Computed values

According to WC, the (11-20) face of InGa2As3 (indium gallium arsenide) (P3m1) (8.4 Å thick) has a calculated smallest direct gap of 1.064 eV.
According to PBE+D2, a two-dimensional structure of SnGePCl (Pmn21) (number of layers: 2) has an electron affinity of 4.57 eV.
According to SevenNet-l3i5+D3(BJ) (machine-learned potential), a two-dimensional structure of thorium tritelluride (P21/m) (number of layers: 2) has a cleavage energy of 0.39 J/m².
According to PBE, the (110) face of zinc blende indium antimonide (F-43m) (6.9 Å thick) has an ionization potential of 4.49 eV. Measurements on it find an ionisation energy of 4.84 eV (single crystal, (110) face, 1x1 surface).
At the PBEsol level, cesium tetrachloromercurate (P21) shows a lattice constant a of 7.404 Å, a lattice constant b of 7.337 Å, a lattice constant c of 9.707 Å, a density of 4.071 g/cm³, a mean distance to the nearest neighbour of 2.757 Å and a β of the conventional cell of 109.8 °.
At the PET-OMat-S (machine-learned potential) level, the (110) surface of β-LiAl (Fd-3m) (6.7 Å film) shows a surface energy of 0.73 J/m².
At the PBE level, GaAl2N3 (Pm) shows a mean distance from Ga to its 4 nearest neighbours of 1.964 Å.
At the PET-OMat-S (machine-learned potential) level, the (0001) face of Sr3GaN3 (strontium gallium nitride) (P63/m) (10.7 Å thick) shows a surface energy of 0.47 J/m².
At the PBE level, the (010) face of ordered In0.5Al0.5N (Pmc21) (5.8 Å thick) shows an ionization potential of 5.11 eV.
According to PBEsol, the (001) face of β-tin silicon (I41/amd) (4.6 Å thick) has a surface energy of 1.10 J/m². Experiment gives Si (Fd-3m) a surface energy of 1.24 J/m² (single crystal, solid-vapour).
At the PET-MAD-S 1.6+D3(BJ) (machine-learned potential) level, wurtzite aluminum nitride shows a volume of 10.3 Å³ per atom. When AlN (P63mc) is measured, the volume is 10.43 Å³/atom (diffraction).
According to Stillinger-Weber (force field), Hg4Se3S (P-43m) has a highest zone-centre vibration of the computed cell of 328.8 cm⁻¹ and an energy of mixing from HgS and HgSe in the F-43m structure of 2.590 meV/atom.
According to r2SCAN, the (100) face of C54 titanium disilicide (3.6 Å thick) has a density of states within about 0.2 eV of the Fermi level of 0.561 states/eV per atom.
At the rSCAN level, Cu2OSe (P-4m2) shows an energy of formation of -0.36 eV per atom.
According to MACE-MPA-0 (machine-learned potential), the (010) face of beta-tungsten diphosphide (5.6 Å thick) has a surface energy of 1.12 J/m².
At the PBE+D3(BJ) level, a Bi(Te) center in ReNbS3Te (P3m1) (on 1 of 4 sublattice sites) shows a lattice constant a of 3.286 Å, a lattice constant c of 12.13 Å, a mean distance from the doped site to its 3 nearest neighbours of 2.927 Å and a change in volume per atom of 0.839 %.
At the MACE-MPA-0 (machine-learned potential) level, SrHfZn2 intermetallic (P4/mmm) shows a bulk modulus of 50 GPa.
According to r2SCAN, the (110) face of PbSn4Se5 (lead tin selenide) (I4/mmm) (12.0 Å thick) has a mean distance to the nearest neighbour of 2.772 Å, a distance between the film's outermost nuclei of 9.154 Å and a shortest distance between two atoms of 2.740 Å.
According to PBEsol, the (0001) face of MoFe3 intermetallic (P63/mmc) (4.0 Å thick) has a work function of 4.99 eV.
At the PBEsol level, the (001) face of ordered Ge0.5Si0.5O2 (P21) (7.0 Å thick) shows an electron affinity of 5.13 eV.
At the PBEsol level, a neutral O vacancy (site 3 of 3) in Li3CrO4 (Pmn21) (32-atom cell) shows a calculated widest gap near the Fermi level of 1.507 eV and a calculated gap between filled and empty levels of 0.000 eV.
According to TPSS, SnTi2HfY4O14 (C2/m) (remark: doubtful) has a hole mass (harmonic mean over directions) of 1.141 m_e.
According to PBEsol, Au substituting for Pd in MnP-type PdSi (Pnma) (1 in 16) has a substitution energy of 1.45 eV.
According to WC, Si4Ge2CSn (P3m1) (remark: doubtful: it includes the strain energy of another functional's geometry) has an energy of mixing from Si4Ge3Sn and Si4C3Sn in the P3m1 structure of 236.5 meV/atom.